DFT results

Nb3Ge (space group Cmcm) was studied in PET-MAD-S 1.6 (machine-learned potential), where its elastic Debye temperature equals 276.4 K. As measured, Nb3Ge (Pm-3n) has a Debye temperature of 302 K (calorimetric, low-temperature specific heat). A neutral Ba-on-Mg antisite defect in BaMg<sub>2</sub>AuZn (space group I4mm, no. 107) (25-atom cell, from the pure elements) was studied in HSE06 (remark: doubtful: it includes the strain energy of another functional's geometry), where its defect formation energy equals 0.9 eV. MnAgAl<sub>2</sub> (space group P4/mmm, no. 123) was studied in PBEsol, where its density of states within about 0.4 eV of the Fermi level equals 0.507 states/eV per atom, its spin polarisation near the Fermi level equals -32.07 % and its largest spin moment on one atom equals 1.952 μB. Within PBEsol, the (11-20) facet of PtAg<sub>2</sub>Cu<sub>4</sub> (space group R3m, no. 160) (5.4 Å film) is found to have a surface energy of 1.6 J/m2. A (010) film of CrPt5 (about 12 Å thick, with Ir for the outermost Pt) was studied in LDA, where its net moment equals 0.2 μB/atom. Mg<sub>2</sub>Hf<sub>2</sub>SbAs (space group Cmcm, no. 63) was studied in MS-PBEl, where its energy of formation equals -0.5 eV/atom. Ga2SeS (space group R3m) was studied in rev-vdW-DF2, where its energy of formation equals -0.6 eV/atom. A neutral vacant O site (next to 1 In and 2 Sn) in In<sub>2</sub>Ga<sub>2</sub>SnO<sub>8</sub> (space group C2/m, no. 12) (39-atom cell) was studied in r2SCAN, where its mean outward shift of the defect site's first shell of neighbours equals -0.259 Å and its largest shift of a host atom equals 1.314 Å.